Simulation summary

Experimentally, S2Ti (P-3m1) has a volume of 19.14 Å³/atom (diffraction).
Task: estimate the PBE+D3(BJ) result for S₂Ti in P3̄m1.
Answer: volume 17.9 Å³/atom

Q: What does EAM (force field) give for Fe3Co2Ni in P4/mmm (+1% biaxial strain in the (100) plane)?
A: The volume is 11.5 Å³/atom.